Calculated properties

r2SCAN+rVV10 predicts that Ta₂PdS₆ [#12] has a volume of 19.5 Å³/atom. Experimentally, Ta2PdS6 (C2/m) has a volume of 19.25 Å³/atom (diffraction).